Simulation summary

With revPBE, we obtain for Nb6CN5 [P2/m] a formation energy of -1.0 eV per atom.

With DFT (PBEsol), we obtain for the cesium platinum carbide Cs2PtC2 [P-3m1] (remark: without LO-TO splitting) a highest zone-center phonon of 1813 cm⁻¹. Experiment gives Cs2PtC2 (P-3m1) a highest zone-centre phonon of 1835 cm⁻¹ (powder, Raman).

With r2SCAN meta-GGA, we obtain for Y2Hf2O5Se2 [I4/mmm] (at 4 GPa) an electron effective mass of 0.51 electron masses.

With DFT (PBEsol), we obtain for the potassium lanthanum magnesium oxide KLaMg2O4 [P4/mmm] (-1.5% biaxial strain parallel to (001)) a volume of 14 Å³ per atom.

With LAK, we obtain for Pd2PSb2I [P21] a density of states within about 0.4 eV of the Fermi level of 0.361 states/eV per atom.

Calculations on rutile SnO2 [P42/mnm] (+1% biaxial strain in the (001) plane) with DFT (PBE) yield a volume of 13 Å³ per atom. In the lab, unstrained SnO2 (P42/mnm) shows a volume of 11.92 Å³/atom (diffraction).

With GLLB-SC, we obtain for sodium niobate (NaNbO3) [R3m] (shear strain of +6.75% between the [1-100] and [11-20] directions) (remark: doubtful: the cells may differ in a second way, such as a distortion that only some of them made, so their differences needn't come from the stated change) a computed smallest direct gap of 5.035 eV. As measured, unstrained NaNbO3 (Pbcm) has a smallest direct gap of 4.45 eV (295 K, spectroscopic ellipsometry).

Calculations on Sr3RhCrO6 [R-3c] with PBE+U yield a formation energy of -2.6 eV per atom.

With WC, we obtain for Ni3Zn intermetallic [Pm-3m] a magnetic moment of 0.3 μB per atom.

With HSE06 hybrid DFT, we obtain for TiSiO4 [P-6m2] a computed smallest direct gap of 5.495 eV.

With SevenNet-0+D3(BJ) (machine-learned potential), we obtain for Al4TeSe2S [P3m1] a shear modulus (Hill average) of 14.88 GPa, a Young's modulus (Hill average) of 38.44 GPa, an elastic constant C11 of 67.76 GPa, an elastic constant C12 of 24.49 GPa, an elastic constant C13 of 13.76 GPa and an elastic constant C33 of 45.66 GPa.

With SevenNet-l3i5 (machine-learned potential), we obtain for ordered Hf0.5Ti0.5Te2 [P-3m1] (remark: doubtful: it includes the strain energy of another functional's geometry) a formation energy of -0.8 eV per atom.

Calculations on InGaNAs [R3m] (+2% biaxial strain parallel to (11-20)) with PET-OMat-S (machine-learned potential) yield a volume of 20 Å³ per atom.

With optB88-vdW, we obtain for Y2Mg3Ag5 intermetallic [Amm2] a density of states within about 0.2 eV of the Fermi level of 0.712 states/eV per atom.

Calculations on BN [P-6m2] (+2% biaxial strain in the (0001) plane) with GFN1-xTB (tight binding) (remark: without LO-TO splitting) yield a highest zone-center phonon of 1140 cm⁻¹. When unstrained BN (hexagonal, AA' stacking, P63/mmc) is measured, the highest zone-centre phonon is 1367 cm⁻¹ (infrared spectroscopy).

With DFT (PBEsol), we obtain for the tin lead silicide SnPbSi [Cm] (with the lattice vectors of SnGeSi) (remark: doubtful) a density of states within about 0.2 eV of the Fermi level of 0.086 states/eV per atom.

Calculations on γ-indium monoselenide with HSE06@PBE yield a computed band gap of 0.8 eV. Experimentally, it has a band gap of 1.29 eV (γ).

Calculations on ordered Cd0.8Hg0.2Te [P3m1] with PET-MAD-S 1.6 (machine-learned potential) (remark: without LO-TO splitting) yield a highest zone-center phonon of 159 cm⁻¹.

With TPSS, we obtain for double perovskite LiLa2RuO6 (-2.25% biaxial strain in (010), no Poisson relaxation) a magnetic moment of 0.3 μB per atom.

Calculations on the titanium tin oxide Ti2Sn3O10 [P-42_1m] with r2SCAN meta-GGA yield a volume of 11 Å³ per atom.

With non-SCC DFTB (tight binding), we obtain for SiO2 [P6222] (-2% biaxial strain in the (0001) plane) a volume of 13 Å³ per atom. As measured, unstrained SiO2 (P6222) has a volume of 13.23 Å³/atom (diffraction).

Calculations on the strontium niobium tin oxide Sr3Nb2SnO9 [P-3m1] with WC yield a formation energy of -2.8 eV per atom.

Calculations on the magnesium sulfide MgS2 [R-3m] (shear strain of +3% between the [0001] and [1-100] directions) with GW (G0W0@PBE) yield a computed band gap of 2.4 eV.

With DFT (PBEsol), we obtain for the tungsten molybdenum silicide W2MoSi6 [C222] (+3% [100] uniaxial strain) an energy relative to the unstrained cell of 13.67 meV/atom and a uniaxial stress, positive in tension of 10.71 GPa.